Calculated properties

crystal	symmetry	theory	result	measured
Sr₂CaWO₆	P2₁/c, monoclinic	revPBE	volume 14.5 Å³ per atom	volume 13.84 Å³/atom (293 K, diffraction)
dimolybdenum nitride	I4₁/amd, tetragonal	OFR2	net moment 0.00 μB per atom	-